Benchmark for Cu2CdGeSe4 (I-42m)

Lattice constant c. Calculations give 11.24 Å with PBE. Experiment gives 11.051 Å (powder X-ray diffraction), 11.056 Å (stannite, 300 K), 11.053 Å (tetragonal stannite, diffraction) and 10.988 Å (stannite, 300 K).